Task: estimate the PBE result for Cs6TeI2 [Fm-3m].
Answer: volume 79.0 Å³/atom

Q: What does r2SCAN+U give for TiSiO4 [I41/amd]?
A: The volume is 9.7 Å³/atom.

Task: estimate the r2SCAN result for K3LiSb4O12 [R3, No. 146].
Answer: volume 15.3 Å³/atom

Q: What does r2SCAN+rVV10 give for Tl4GeTe3 [I4/mcm, No. 140]?
A: The volume is 30.4 Å³/atom.

Task: estimate the r2SCAN+U result for Tl7Mn2F11 [C2/m, No. 12].
Answer: volume 18.5 Å³/atom

Task: estimate the PBE result for TiPdIn [P63/mmc, No. 194].
Answer: volume 17.6 Å³/atom

Task: estimate the PBE result for FeCoB [Ima2, No. 46].
Answer: volume 8.9 Å³/atom

Task: estimate the r2SCAN result for CuCo(CO3)2 [P21/c, No. 14].
Answer: volume 9.3 Å³/atom

Q: What does vdW-DF-cx give for NbSe2Cl2 [C2/m, No. 12]?
A: The volume is 23.0 Å³/atom.
In the lab, NbSe2Cl2 (P-1) shows a volume of 23.68 Å³/atom (diffraction).

Task: estimate the r2SCAN result for CsPuO4 [Pmmm, No. 47].
Answer: volume 19.8 Å³/atom

Q: What does r2SCAN+U give for Ac2NiPdO6 [C2/m, No. 12]?
A: The volume is 12.8 Å³/atom.

Task: estimate the r2SCAN result for PbBO3 [R-3, No. 148].
Answer: volume 12.8 Å³/atom

Task: estimate the r2SCAN+rVV10 result for Ba4AgBiTe2 [I4/mmm, No. 139].
Answer: volume 43.4 Å³/atom

Q: What does r2SCAN give for Ti4As3 [I-43d, No. 220]?
A: The volume is 16.1 Å³/atom.

Q: What does r2SCAN+rVV10 give for KZn4Sb3 [P4/mmm, No. 123]?
A: The volume is 25.7 Å³/atom.

Q: What does PBE give for Pt5InAs [P4/mmm, No. 123]?
A: The volume is 16.8 Å³/atom.

Q: What does PBE give for KLaGeSe4 [P21]?
A: The volume is 31.5 Å³/atom.

Task: estimate the PBE result for TmTl3 [Pm-3m].
Answer: volume 26.9 Å³/atom
When TmTl3 (Pm-3m) is measured, the volume is 25.22 Å³/atom (diffraction).

Task: estimate the PBE result for LiYB4 [Cmmm, No. 65].
Answer: volume 10.2 Å³/atom

Q: What does r2SCAN give for K2CdPdF6 [P4/mmm]?
A: The volume is 16.2 Å³/atom.

Task: estimate the r2SCAN result for La4Mg2RuSi3 [Immm, No. 71] (no spin).
Answer: volume 25.2 Å³/atom

Q: What does r2SCAN+rVV10 give for LiMnP [P4/nmm, No. 129]?
A: The volume is 15.9 Å³/atom.

Q: What does r2SCAN give for Mo2NiB2 [Immm, No. 71]?
A: The volume is 10.2 Å³/atom.
As measured, it has a volume of 10.23 Å³/atom (diffraction).

Task: estimate the r2SCAN result for Lu2Rh15In2 [R-3m, No. 166].
Answer: volume 16.0 Å³/atom